First-principles data

## Al₃B₅N₈ in Cm, #8, -1% strain applied along the [100] axis
PBEsol+D3(BJ) results
theoretical Eg^dir: 3.100 eV

## anatase TiO2 in I41/amd, +1.5% biaxial strain in the (100) plane
mBJ results
theoretical Eg^dir: 3.483 eV
experiment: unstrained TiO2 (anatase, I41/amd): smallest direct gap 3.5 eV

## ReO3-type tungstic oxide, -1% equibiaxial strain in (110)
LDA results
theoretical Eg^dir: 1.578 eV
experiment: unstrained WO3 (P21/c): smallest direct gap 3.5 eV (direct optical gap, photoelectrochemical)

## Li₂SO₄ (dilithium sulfate) in Fddd, #70
PBE results
theoretical Eg^dir: 6.300 eV

## LiNa₅S₆ in Amm2, #38
PBE results
theoretical Eg^dir: 1.695 eV

## t-hafnium dioxide, +3% equibiaxial strain in (110)
revPBE results
theoretical Eg^dir: 4.471 eV
experiment: unstrained HfO2 (phase not stated): smallest direct gap 5.9 eV

## HfZrO₄ (hafnium zirconate) in Pc, #7, under an applied pressure of 16 GPa
HSE06@PBE results
theoretical Eg^dir: 6.336 eV

## Cs₂CaV₄O₁₂ in P4/mmm, #123
PBEsol results
theoretical Eg^dir: 2.447 eV

## Y₂O₃ (yttrium(III) oxide) in P3̄m1, #164, with the lattice vectors of La₂O₃
HSE06@PBE results
theoretical Eg^dir: 5.145 eV
experiment: unstrained Y2O3 (Ia-3): band gap 5.5 eV

## K2NiF4-type Ca2SiO4 in I4/mmm, +2% biaxial strain in the (110) plane, other dimensions held
r²SCAN results
theoretical Eg^dir: 5.600 eV

## In₄BP₅ in Cm, #8, -1% equibiaxial strain in (001)
PBE+D3(BJ) results
theoretical Eg^dir: 0.669 eV

## Ba₃O₂Se in P3̄m1, #164
HSEsol results
theoretical Eg^dir: 2.669 eV

## GaAlSb₂ in P3m1, #156
HSE06@PBE results
theoretical Eg^dir: 0.839 eV

## AgCu₃O₂ in R3̄m, #166, under an applied pressure of 16 GPa
GW (G₀W₀@PBE) results
remark: doubtful: the step to a band edge, which was taken from another method's bands, may not hold here
theoretical Eg^dir: 1.023 eV

## rock-salt barium monotelluride, -4.5% strain along the [111] axis, no transverse cell relaxation
GW (G₀W₀@PBE) results
theoretical Eg^dir: 2.712 eV

## LuGaO₃ in P3m1, #156, -2.4% equibiaxial strain in (0001)
GW (G₀W₀@PBE) results
remark: doubtful
theoretical Eg^dir: 0.297 eV

## GaB2As3 in Imm2, +0.5% biaxial strain in the (001) plane
HSE06@PBE results
theoretical Eg^dir: 1.527 eV

## InAl₅P₂As₄ in Pmm2, #25, +2.4% equibiaxial strain in (010)
PBE results
theoretical Eg^dir: 1.275 eV

## cotunnite (lead dichloride)
PBEsol results
theoretical Eg^dir: 3.896 eV
experiment: band gap 4.88 eV (orthorhombic, 298 K)

## Al₂AsSb in P4̄m2, #115, +1% strain applied along the [110] axis
GW (G₀W₀@PBE) results
theoretical Eg^dir: 1.170 eV

## PbTiO₃ (lead titanium oxide) in R3m, #160
GLLB-SC results
theoretical Eg^dir: 3.701 eV

## MoSSe in P-6m2
vdW-DF-cx results
theoretical Eg^dir: 0.911 eV

## MgSiSe₃ in Cm, #8, under an applied pressure of 1.5 GPa
optB86b-vdW results
theoretical Eg^dir: 0.950 eV

## cubic PbHfO3 in Pm-3m
SCAN results
theoretical Eg^dir: 2.799 eV
experiment: PbHfO3 (perovskite, Pbam): band gap 3.4 eV (optical measurement)

## PbNbAsO₆ in P312, #149
HSE06@PBE results
theoretical Eg^dir: 2.630 eV

## tausonite (strontium titanium oxide)
GW (G₀W₀@LDA) results
theoretical Eg^dir: 3.769 eV
experiment: smallest direct gap 3.74 eV (photoelectrolysis quantum efficiency)

## PbCaTi2O6 in P4/mmm, at 8 GPa
HSEsol results
theoretical Eg^dir: 3.401 eV

## Sr3HfTiO7 in I4mm
PBE0 results
theoretical Eg^dir: 4.328 eV

## ZnAl₂P₂I₂ in C2, #5
HSE06@PBE results
theoretical Eg^dir: 2.313 eV

## RbLiO8Br2 in R3m
HSE06@PBE results
theoretical Eg^dir: 4.637 eV

## CsCl (caesium chloride) in Pm3̄m, #221
HSE06@PBE results
theoretical Eg^dir: 6.535 eV
experiment: band gap 8.3 eV

## MgZnTe₂ in P4̄m2, #115, +3% equibiaxial strain in (001)
mBJ results
theoretical Eg^dir: 2.412 eV